MACE-MPA-0 (machine-learned potential) gives SrFe$_{2}$ZrO$_{6}$ in Imm2 (-0.5% biaxial strain in the (001) plane) an atomic volume of 12.0 A^3/atom. DFT (LDA) predicts that Ca6SnBiN2 in Fm-3m has an atomic volume of 22.1 A^3/atom. MACE-MPA-0 (machine-learned potential) gives YScTa$_{2}$O$_{8}$ in C2 (+1.5% biaxial strain in the (001) plane) an atomic volume of 12.2 A^3/atom. DFT-PBE gives ordered Hf$_{0.5}$Zr$_{0.5}$C in P4/mmm (-4.5% uniaxial strain along [100]) an atomic volume of 12.5 A^3/atom. DFT-PBEsol gives RbNbO$_{3}$ (rubidium niobate) in P4mm (remark: doubtful: the cells may differ in a second way, such as a distortion that only some of them made, so their differences needn't come from the stated change) an atomic volume of 15.9 A^3/atom. Experimentally, RbNbO3 (P-1) has a volume of 17.27 Å³/atom (diffraction). DFT-r2SCAN gives perovskite potassium trifluoromagnesate an atomic volume of 12.5 A^3/atom. Measurements on it find a volume of 12.67 Å³/atom (diffraction). DFT-PBE gives La2TiO5 in Pnma (-3% uniaxial strain along [100]) an atomic volume of 15.5 A^3/atom. Experimentally, unstrained La2TiO5 (Pnma) has a volume of 15.46 Å³/atom (293 K, diffraction). DFT-PBE predicts that Pb$_{2}$FeTaO$_{6}$ (lead ferrotantalate) in Pmm2 (at 1.5 GPa) has an atomic volume of 13.1 A^3/atom. MACE-MPA-0 (machine-learned potential) predicts that Cu$_{3}$Sn in P6$_{3}$/mmc has an atomic volume of 14.5 A^3/atom. When Cu3Sn (Cmcm) is measured, the volume is 14.29 Å³/atom (293 K, diffraction). DFT-PBEsol gives Mg$_{6}$SeTe$_{5}$ in Cmmm (+0.8% biaxial strain in the (001) plane) an atomic volume of 25.2 A^3/atom. DFT-PBEsol gives scheelite strontium tungsten oxide in I4$_{1}$/a an atomic volume of 14.5 A^3/atom. MACE-MPA-0 (machine-learned potential) predicts that AgSeVO5 in Pbcm (-0.75% biaxial strain in the (100) plane) has an atomic volume of 14.4 A^3/atom. PET-OMat-S (machine-learned potential) gives Co$_{3}$Cu$_{2}$ in P3m1 (-1% biaxial strain in the (0001) plane) an atomic volume of 11.1 A^3/atom. PET-OMAD-S (machine-learned potential) predicts that Ti8CN3 in C222 (at 8 GPa) has an atomic volume of 11.9 A^3/atom. DFT (LDA) predicts that AsTe in Fm$\bar{3}$m (+0.5% biaxial strain in the (001) plane) has an atomic volume of 24.6 A^3/atom. DFT-PBE predicts that BaPbSn$_{2}$O$_{6}$ in P4/mmm has an atomic volume of 14.2 A^3/atom. PET-OMAD-S (machine-learned potential) gives rhombohedral elemental antimony in R$\bar{3}$m (+1% uniaxial strain along [11-20]) an atomic volume of 29.9 A^3/atom. Measurements on unstrained Sb (R-3m) find a volume of 30.20 Å³/atom (diffraction). DFT-PBEsol predicts that YAlN$_{2}$ in P3m1 has an atomic volume of 14.0 A^3/atom. MACE-MPA-0 (machine-learned potential) predicts that Ti2Mo3Ni in Cm (at 6 GPa) has an atomic volume of 14.7 A^3/atom. DFT-PBE predicts that Ag$_{9}$InSn$_{2}$ in P$\bar{6}$m2 (+1.2% biaxial strain in the (11-20) plane) has an atomic volume of 20.1 A^3/atom. DFT-PBE predicts that MnMg$_{2}$In in Fm$\bar{3}$m has an atomic volume of 20.1 A^3/atom. DFT-PBEsol predicts that TaNb$_{2}$WC$_{4}$ in Pmm2 has an atomic volume of 11.0 A^3/atom. PET-OMAD-S (machine-learned potential) gives ordered Mg$_{0.75}$Cd$_{0.25}$O in Pm$\bar{3}$m an atomic volume of 10.6 A^3/atom. PET-OMAD-S (machine-learned potential) predicts that Na$_{4}$AgAlSn$_{2}$ in C2/m (-1% uniaxial strain along [001]) has an atomic volume of 25.9 A^3/atom. DFT (LDA) predicts that Zr$_{2}$CN in P4/mmm has an atomic volume of 12.0 A^3/atom. GFN1-xTB (tight binding) gives TiSSe in P-6m2 (P-6m2 order with 0% unlike pairs) (remark: doubtful: it relaxed to a cell whose proportions differ from the given one's by over 8%) an atomic volume of 18.0 A^3/atom. DFT-r2SCAN gives LaZn in Pm$\bar{3}$m an atomic volume of 26.4 A^3/atom. Experimentally, it has a volume of 26.37 Å³/atom (diffraction). PET-OMat-S (machine-learned potential) gives SiO2 in P6222 (+1.5% uniaxial strain along [1-100]) an atomic volume of 14.1 A^3/atom. As measured, unstrained SiO2 (P6222) has a volume of 13.23 Å³/atom (diffraction). DFT-PBE gives LiSnO$_{3}$ in P4mm an atomic volume of 14.0 A^3/atom. PBEsol+D3(BJ) gives Na$_{2}$CO$_{3}$ (disodium carbonate) in C2/m (+1.5% biaxial strain in the (001) plane) an atomic volume of 11.1 A^3/atom. Measurements on unstrained Na2CO3 (C2/m) find a volume of 11.39 Å³/atom (110 K, diffraction). DFT-PBE gives FePtNi$_{2}$ in Fm$\bar{3}$m (remark: doubtful: a missing or small moment may come from starting with too little spin, or none) an atomic volume of 12.1 A^3/atom. PET-MAD-S 1.6+D3(BJ) (machine-learned potential) predicts that TiWO$_{5}$ in I4mm (at 6 GPa) has an atomic volume of 16.4 A^3/atom.